Simulation summary

[GGA-PBEsol] Cu₄S₃O in I4̄2m, no. 121, at 5 GPa: lowest q = 0 optical phonon frequency ν_opt (minus sign if imaginary) = 78.92 1/cm
[DFT-LDA] NiB in Cmcm, no. 63, +2.25% shear strain between [100] and [010]: D(E) averaged from about 0.2 eV below to about 0.2 eV above E_F = 0.277 states/eV per atom, ⟨v_F⟩ = 4.647 10⁵ m/s, energy relative to the unstrained structure = 1.760 meV atom⁻¹, shear stress = 3.277 GPa
[SevenNet-0 (machine-learned potential)] Cs₄Sn₃PbSb₄ in P3m1, no. 156, -2.4% biaxial strain in the (10-10) plane, other dimensions held (remark: without LO-TO splitting): top zone-centre optical mode = 136 1/cm
[GGA-PBEsol] Mg₃Hf₂TiIr₃Ga₃ in Imm2, no. 44, +1.2% biaxial strain in the (001) plane: energy relative to the unstrained structure = 1.408 meV atom⁻¹, average in-plane normal stress (+ tensile, − compressive) = 1.231 GPa
[r2SCAN meta-GGA] HfTiZr₆ in Cmmm, no. 65: cell volume per atom = 22.2 Å^3/atom
[DFT-LDA] ZnSnO₃ in Amm2, no. 38: cell volume per atom = 15.9 Å^3/atom
[GGA-PBEsol] Li2GaAlSe2S2 in C2: K_0 = 46 GPa
[GGA-PBEsol] MgTiCu₄ in F4̄3m, no. 216: bulk resistivity at room temperature = 35.2 μΩ cm
[r2SCAN meta-GGA] LaTi₂NiPd in I4mm, no. 107: D(E) averaged from about 0.2 eV below to about 0.2 eV above E_F = 0.898 states/eV per atom
[HSE06 hybrid DFT] Y₂CuAgSn in Amm2, no. 38, at 6 GPa: D(E) averaged from about 0.2 eV below to about 0.2 eV above E_F = 0.531 states/eV per atom
[vdW-DF] Y₂Zr₂O₇ in C2/m, no. 12: theoretical bandgap = 4.67 eV
[GGA-PBEsol] Ba₂InPO₆ in Fm3̄m, no. 225, on the lattice of Ba2InSbO6 (remark: without LO-TO splitting): top zone-centre optical mode = 574 1/cm
[r2SCAN meta-GGA] NiAu3Al8 in Pm-3m: cell volume per atom = 17.3 Å^3/atom
[r2SCAN meta-GGA] Co₃InN in Pm3̄m, no. 221, on the lattice of Co3PdN: D(E) averaged from about 0.2 eV below to about 0.2 eV above E_F = 0.319 states/eV per atom, spin polarisation of the electronic states near the Fermi level = -50.83 %, maximum local spin moment = 1.106 Bohr magnetons
[CHGNet 0.3.0 (machine-learned potential)] LaCo₂B₂ in I4/mmm, no. 139: cell volume per atom = 13.0 Å^3/atom
[GGA-PBEsol] HfSn₃S₅Se₃ in R3m, no. 160: theoretical minimum direct band gap = 0.184 eV
[GGA-PBEsol] CsRbNa2BrCl3 in Cm (remark: without LO-TO splitting): top zone-centre optical mode = 186 1/cm
[rVV10] HfSnS₃Te in P3m1, no. 156: cell volume per atom = 25.7 Å^3/atom
[HSE06 hybrid DFT] ZrHfZn in I4mm, no. 107 (remark: without LO-TO splitting): top zone-centre optical mode = 194 1/cm
[DD-r2SCANH] KRb₂F₃ in I4/mmm, no. 139: theoretical bandgap = 9.09 eV
[PET-MAD-S 1.6 (machine-learned potential)] wurtzite MgSe, +2.4% biaxial strain in the (10-10) plane: cell volume per atom = 27.0 Å^3/atom
[HSE06 hybrid DFT] NaH₂N in C2, no. 5: theoretical minimum direct band gap = 3.359 eV
[r2SCAN meta-GGA] Cs2TiCl4Br2 in C2/m (remark: doubtful): effective mass of electrons = 3.25 m_e
[HSE06 hybrid DFT] TiIrAgAl₆ in P4mm, no. 99: theoretical bandgap = 0.00 eV
[r2SCAN meta-GGA] Ta₃Ru in P4/mmm, no. 123: basal-plane resistivity due to electron-phonon scattering at 300 K = 6.955 μΩ cm, ρ_ph(300 K) along c = 12.28 μΩ cm, electron-phonon coupling constant λ = 0.203, electron mean free path at 300 K = 17.20 nm
[DFT-LDA] SrHfF₆ in R3̄m, no. 166, on the lattice of SrTiF6: theoretical minimum direct band gap = 6.988 eV
[PET-OMat-S (machine-learned potential)] ZrNiGe half-Heusler: cell volume per atom = 16.9 Å^3/atom
[HSE06+D3(BJ)] Zn₃InAlS₆ in R3m, no. 160: effective mass of electrons = 0.25 m_e
[GGA-PBEsol] CuInW₂O₈ in C2/c, no. 15: cell volume per atom = 11.5 Å^3/atom; vs experiment: volume = 11.68 Å³/atom (diffraction)
[LAK] MoPAs in Cmc2₁, no. 36, -2.25% biaxial strain in the (001) plane, other dimensions held: D(E) averaged from about 0.2 eV below to about 0.2 eV above E_F = 0.137 states/eV per atom
[PBEsol+D3] Cd4SSe2Te in P-4m2: theoretical bandgap = 0.64 eV
[GGA-PBEsol] La₂Ir₂GeSi in P4mm, no. 99: cell volume per atom = 21.0 Å^3/atom